Simulation summary

* ordered Zr0.25Hf0.75C (Cmmm, No. 65): optB88-vdW electronic density of states near the Fermi level (within about 0.2 eV) 0.138 states/eV per atom
* AgLaSn (F-43m, No. 216): r2SCAN volume per atom 28 Å^3/atom
* ordered In0.5Ga0.5Te0.25Se0.25S0.5 (Cm, No. 8): PBEsol+D3(BJ) direction-averaged hole mass mh (harmonic mean) 0.190 m₀, ΔE_mix vs. Cm Ga4TeSeS2 and Cm In4TeSeS2 7.181 meV per atom
* MoN2Ti3 (Imma, No. 74): MACE-MPA-0 (machine-learned potential) G_Hill 79.32 GPa, Young's modulus (Voigt–Reuss–Hill average) 213.7 GPa, isotropic Poisson ratio (VRH) 0.347, longitudinal sound velocity vl (polycrystalline) 7.479 km s⁻¹, transverse sound velocity vt of the polycrystalline aggregate 3.623 km s⁻¹, elastic-constant Debye temperature TD 525.8 K
* Al2Ga3N4P (Cm, No. 8): PET-OMat-S (machine-learned potential) (remark: without LO-TO splitting) highest Γ-point phonon frequency 658 cm-1
* Ir2MnTa (I-4m2, No. 119): r2SCAN (remark: not the ground state) volume per atom 15 Å^3/atom
* Ag2SbOF5 (Imm2): PBEsol E_form -1.5 eV/atom
* ordered Mg0.5Cd0.5Se0.5S0.5 (Pmm2, No. 25), -2.25% isotropic strain within the (001) plane: PET-OMAD-S (machine-learned potential) volume per atom 19 Å^3/atom
* HfPd2Ni (I4/mmm): PET-OMat-S (machine-learned potential) E_form -0.7 eV/atom
* Rb2AgRhH6 (P-3m1), -4.5% biaxial strain in the (0001) plane: r2SCAN lowest optical-branch frequency at the BZ center (negative for an imaginary mode) 37.19 cm-1, average ε∞ 3.597, directionally averaged long-wavelength refractive index 1.897, optical birefringence (extraordinary minus ordinary) 0.394
* Hf3MoN4 (I4/mmm): PBEsol C33 685.9 GPa, C44 84.88 GPa, isotropic Poisson ratio (VRH) 0.300, longitudinal sound velocity vl (polycrystalline) 6.082 km s⁻¹, transverse sound velocity vt of the polycrystalline aggregate 3.249 km s⁻¹, elastic-constant Debye temperature TD 485.1 K
* ordered AgIn0.5Ga0.5O2 (Pnnm, No. 58): PBEsol electron band mass 0.31 m₀
* BaO3Zr (I4/mcm, No. 140): r2SCAN unit cell dimension a 5.944 angstrom, lattice parameter c 8.414 angstrom, crystal density 6.178 g/cm3, average nearest-neighbor distance ⟨dNN⟩ 2.265 angstrom, minimum first-shell distance around Zr 2.103 angstrom, maximum first-shell Zr–neighbour separation r_max 2.103 angstrom [lab value: BaO3Zr (Pm-3m): density = 6.26 g/cm³ (pycnometry)]
* Ba2HFI2 (P-4m2): r2SCAN lowest optical-branch frequency at the BZ center (negative for an imaginary mode) 64.67 cm-1, average ε∞ 3.822, directionally averaged long-wavelength refractive index 1.955, optical birefringence (extraordinary minus ordinary) -0.013
* BiTe2Tl (R3m, No. 160): LDA E_form -0.2 eV/atom
* Cr3V (Fm-3m, No. 225): PET-OMAD-S (machine-learned potential) (remark: without LO-TO splitting) highest Γ-point phonon frequency 298 cm-1
* F4Ge (I-43m, No. 217), under 1 GPa pressure: r²SCAN+D3(BJ) (remark: without LO-TO splitting) highest Γ-point phonon frequency 755 cm-1
* NiY2Zn (Fm-3m, No. 225): r2SCAN volume per atom 21 Å^3/atom
* GeHf (Pnma, No. 62): HISS calculated E_gap 0.0 eV [lab value: band gap = 0 eV (metallic, no gap)]
* Ru2CoAl3 (P4/mmm): r2SCAN (remark: without LO-TO splitting) highest Γ-point phonon frequency 389 cm-1
* C15 Co2Ti (Fd-3m, No. 227), [001], [110] shear strain component = +5.4%: PBEsol (remark: without LO-TO splitting) highest Γ-point phonon frequency 402 cm-1
* ordered PbSi0.25Ge0.75 (P3m1, No. 156), ε_biax = -2.25% in the (10-10) plane, all other strains zero: r2SCAN lowest optical-branch frequency at the BZ center (negative for an imaginary mode) 21.27 cm-1
* cubic KO3Ta, under uniaxial strain of +1.5% in the [110] direction, other dimensions fixed: HSE06 calculated direct gap Eg,dir 4.055 eV [lab value: unstrained KO3Ta (Pm-3m): smallest direct gap = 4.15 eV (295 K, spectroscopic ellipsometry)]
* AgScTa (P4/nmm, No. 129): HSE06 (remark: doubtful: it includes the strain energy of another functional's geometry) E_form -0.1 eV/atom
* Fe3Pb (P63/mmc): r2SCAN E_form 0.3 eV/atom
* Mg2PdPt (Cmmm, No. 65): PET-MAD-S 1.6 (machine-learned potential) bulk modulus 102 GPa
* Ba2SrCaTe4 (Cmmm): LDA (VWN) (remark: doubtful: it includes the strain energy of another functional's geometry) ΔE_mix vs. Cmmm Ba3CaTe4 and Cmmm Sr3CaTe4 29.05 meV per atom
* AgYTe2 (R3m): vdW-DF2 volume per atom 40 Å^3/atom
* Hf2SnSiO8 (Cmm2): PBEsol transverse sound velocity vt of the polycrystalline aggregate 3.811 km s⁻¹, elastic-constant Debye temperature TD 566.0 K
* ordered Na0.5Li1.5BeTe2 (Cm, No. 8): r²SCAN+rVV10 electron band mass 0.66 m₀
* PtWZr6 (I4/mmm, No. 139), under 4.5 GPa pressure: PET-OMAD-S (machine-learned potential) volume per atom 19 Å^3/atom
* ordered MgS0.8Te0.2 (I-4m2, No. 119), +1% isotropic strain within the (001) plane: r²SCAN+D3(BJ)-ATM lowest optical-branch frequency at the BZ center (negative for an imaginary mode) 54.94 cm-1, average ε∞ 4.095, directionally averaged long-wavelength refractive index 2.024, optical birefringence (extraordinary minus ordinary) -0.005